crystal	space group	case	lab value	theory	remark	result
Li2SiWO6	P4/m	-	-	DFT (PBEsol)	-	B$_0$ 188 GPa
CaSeO$_4$	#63	in the unit cell of CaSO$_4$	-	DFT (r2SCAN)	-	average nearest-neighbor distance ⟨d$_{NN}$⟩ 1.739 Å; mean distance between the selenium site and the 4 closest atoms 1.634 Å
ScAlO3	R3	R3 order with 62% unlike pairs	-	DFT (PBE)	doubtful: it includes the strain energy of another functional's geometry	energy difference ΔE with respect to the R32 arrangement having 75% dissimilar-atom pairs -1.194 meV atom⁻¹
PbSi3C2Ge2	P3m1	-	-	rev-vdW-DF2	-	cell volume per atom 16.6 Å³/atom
cubic BaTiO3	Pm-3m	+3% biaxial strain in the (001) plane, other dimensions held	-	PET-OMAD-S (machine-learned potential)	-	energy difference ΔE with respect to the unstrained lattice 25.81 meV atom⁻¹; mean biaxial stress (tension positive) 10.20 GPa
YP2	P6/mmm	-	-	PET-OMat-S (machine-learned potential)	-	cell volume per atom 18.6 Å³/atom
Sb	Im-3m	-	Sb (R-3m): volume = 29.99 Å³/atom (78 K, diffraction)	DFT (PBEsol)	-	cell volume per atom 25.9 Å³/atom
TaWS$_4$	-	nanosheet, uniaxial strain ε$_{xx}$ = +4.5%, x ∥ shortest lattice vector	-	PW91	-	electron work function 5.91 eV